First-principles data

L10 NiFe (space group P4/mmm), +1.6% uniaxial strain along [001], other dimensions held
functional: SevenNet-0 (machine-learned potential)
remark: without LO-TO splitting
highest optical phonon frequency at Γ: 280 1/cm

tetragonal Ga2Al2PSb3 (space group P-4m2), keeping the Ga2Al2AsSb3 lattice
functional: MACE-MPA-0 (machine-learned potential)
remark: without LO-TO splitting
highest optical phonon frequency at Γ: 301 1/cm

tetragonal MnFe6Pt2Co (space group P4mm)
functional: PET-OMat-S (machine-learned potential)
remark: without LO-TO splitting
highest optical phonon frequency at Γ: 286 1/cm

orthorhombic PbSi3Ge4 (space group Pmm2)
functional: PET-OMAD-S (machine-learned potential)
remark: without LO-TO splitting
highest optical phonon frequency at Γ: 391 1/cm

cubic Al4PN3 (space group P-43m)
functional: MACE-MPA-0 (machine-learned potential)
remark: without LO-TO splitting
highest optical phonon frequency at Γ: 568 1/cm

orthorhombic Al4P2AsSb (space group Pmm2), +1% axial strain in the [100] direction
functional: PBE
remark: without LO-TO splitting
highest optical phonon frequency at Γ: 387 1/cm

rhombohedral Tl2Al2SO3 (space group R-3m)
functional: SevenNet-0 (machine-learned potential)
remark: without LO-TO splitting
highest optical phonon frequency at Γ: 984 1/cm

hexagonal boron arsenide (space group P6_3/mmc), +1% equibiaxial strain in (0001)
functional: r2SCAN+rVV10
remark: without LO-TO splitting
highest optical phonon frequency at Γ: 806 1/cm
measured: unstrained BAs (zinc blende, F-43m): highest zone-centre phonon 698 cm⁻¹ (single crystal, 294 K, Raman spectroscopy)

rhombohedral carbon (space group R-3m), -0.5% axial strain in the [11-20] direction
functional: LDA
remark: without LO-TO splitting
highest optical phonon frequency at Γ: 1656 1/cm
measured: unstrained C (diamond, Fd-3m): highest zone-centre phonon 1332 cm⁻¹ (single crystal, Raman)

tetragonal germania, +0.75% axial strain in the [110] direction
functional: PBE
remark: without LO-TO splitting
highest optical phonon frequency at Γ: 779 1/cm
measured: unstrained GeO2 (rutile-type, P42/mnm): highest zone-centre phonon 873 cm⁻¹ (300 K, micro-Raman spectroscopy)

orthorhombic PdNiSn2 (space group Pmn2_1)
functional: MACE-MPA-0 (machine-learned potential)
remark: without LO-TO splitting
highest optical phonon frequency at Γ: 188 1/cm

cubic V2MoRu (space group Fm-3m), external pressure of 1.5 GPa
functional: WC
remark: without LO-TO splitting
highest optical phonon frequency at Γ: 258 1/cm